First-principles data

PET-OMat-S (machine-learned potential) run on CuScY (space group I4mm) finished: volume = 22 Å³ per atom
r²SCAN+D3(BJ) run on Se4SnTa (space group C2/m) finished: volume = 25 Å³ per atom
PET-MAD-S 1.6 (machine-learned potential) run on In2Ir2Sr (space group P4/nmm) finished: volume = 23 Å³ per atom
r2SCAN run on O4TaV (space group P21/c) finished: volume = 11 Å³ per atom
r²SCAN+SOC run on AlCu2Ta (space group P4mm) finished: volume = 14 Å³ per atom
HSE06 run on Al6Ge2Rh6Si (space group R-3) finished: volume = 15 Å³ per atom
HSE06 run on ScAgCr2O8 (space group I-4m2) finished: volume = 13 Å³ per atom
r²SCAN+rVV10 run on ordered In1.5Al0.5O3 (space group P-6m2) finished: volume = 12 Å³ per atom
r2SCAN run on ordered Ba0.75Sr0.25LaNSe (space group P1) finished: volume = 30 Å³ per atom
r2SCAN run on BaPPd (space group I41md) finished: volume = 24 Å³ per atom
HSE06 run on MnScSi (space group Pnma) finished: volume = 17 Å³ per atom
r2SCAN run on Bi2OSc4 (space group I4/mmm) (remark: doubtful: it relaxed to a cell whose proportions differ from the given one's by over 8%) finished: volume = 21 Å³ per atom
PET-OMat-S (machine-learned potential) run on CuInS4Sb (space group Imma) finished: volume = 22 Å³ per atom
r2SCAN run on LaRhNiSnSb (space group P4/nmm) finished: volume = 21 Å³ per atom
PBEsol run on ordered AgZnAl0.5Ga0.5Te3 (space group P1) finished: volume = 29 Å³ per atom
HSE06 run on GeO6Si2 (space group C2/c) finished: volume = 15 Å³ per atom
HSE06 run on ordered Mg0.5Zn0.5HfN2 (space group C2) finished: volume = 14 Å³ per atom
r2SCAN run on As2Pd7Zr (space group I4/mmm) finished: volume = 16 Å³ per atom
r2SCAN run on Ga2MgSrZn2 (space group C2/m) finished: volume = 21 Å³ per atom
r2SCAN run on Co5Cu2V (space group I4/mmm) (remark: doubtful) finished: volume = 11 Å³ per atom
r2SCAN run on CdGa6In2Sr3Zn3 (space group C2) finished: volume = 22 Å³ per atom
HSE06 run on ordered YAgSe0.5S0.5Te (space group Cm) finished: volume = 27 Å³ per atom
r2SCAN run on ordered Cs0.5Rb0.5Na2As0.25P0.75 (space group Fmm2) finished: volume = 31 Å³ per atom
rVV10 run on antiperovskite HNa3Te finished: volume = 21 Å³ per atom
r2SCAN run on Al6CoNi3W6 (space group P-6) finished: volume = 14 Å³ per atom
PET-OMat-S (machine-learned potential) run on Br3CsPd (space group C2/m) finished: volume = 41 Å³ per atom
PBEsol run on Br6Cs2KMo (space group Fm-3m) finished: volume = 36 Å³ per atom
PET-OMAD-S (machine-learned potential) run on Ga2Sr5 (space group C2/c) finished: volume = 39 Å³ per atom
PET-OMAD-S (machine-learned potential) run on AlCu (space group P21/m) finished: volume = 13 Å³ per atom [expt.: AlCu (C2/m): volume = 14.03 Å³/atom (diffraction)]
PET-OMat-S (machine-learned potential) run on ordered PtSe0.5S0.5 (space group P42) finished: volume = 19 Å³ per atom
HSE06 run on CoGe4NbNi3W3 (space group Pm) finished: volume = 13 Å³ per atom
r2SCAN run on YPt2Cu2 (space group I4/mmm) finished: volume = 17 Å³ per atom